First-principles data

Compound; Symmetry; System; Method; Remark; Volume [Å³ per atom]; experiment
Ti3MoIr4; R-3m; -; MACE-MPA-0 (machine-learned potential); -; 15.2; -
MnGeSe4; C2/m; AFM stacking of FM (110) layers; rVV10; -; 22.2; -
W2Ir3Ru3; P-3m1; -; MACE-MPA-0 (machine-learned potential); -; 14.6; -
Cd4N2Se; Cmcm; -; PET-OMat-S (machine-learned potential); -; 17.8; -
Ta2Co2Al; P4/mbm; -; DFT (PBEsol); -; 14.1; -
TiPdAu; I4mm; -3% uniaxial strain along [110]; SevenNet-l3i5 (machine-learned potential); -; 16.3; -
C15H7Cl2N4O2; P21/c; -; HSE06+D3(BJ); doubtful: the cell isn't fully relaxed; 11.5; volume 11.85 Å³/atom (293 K, diffraction)
ZrRh4Au4; I4/mmm; -; PET-OMat-S (machine-learned potential); -; 16.3; -
Cd5Hg2Se7; R3m; -; DFT (PBEsol); -; 28.5; -
Pb2HfTiO6; I4/mmm; -; DFT (PBEsol); -; 13.0; -
TiB2; R-3m; -; DFT (PBEsol); -; 9.2; TiB2 (P6/mmm): volume 8.55 Å³/atom (diffraction)
BNH2; P43212; under 1.5 GPa pressure; rVV10; -; 8.3; BNH2 (P43212) at ambient pressure: volume 10.14 Å³/atom (diffraction)
Cd2Al2S4Se; P-3m1; -; rev-vdW-DF2; -; 21.9; -
cubic HgTe; F-43m; -; PET-OMat-S+D3(BJ) (machine-learned potential); -; 35.2; volume 34.01 Å³/atom (diffraction)
TiW2Cu; P4mm; -; EAM (force field); doubtful: it relaxed to a cell whose proportions differ from the given one's by over 8%; 15.5; -
Te2I; C2/m; -; r2SCAN+D3(BJ); -; 38.7; Te2I (Pnma): volume 35.98 Å³/atom (diffraction)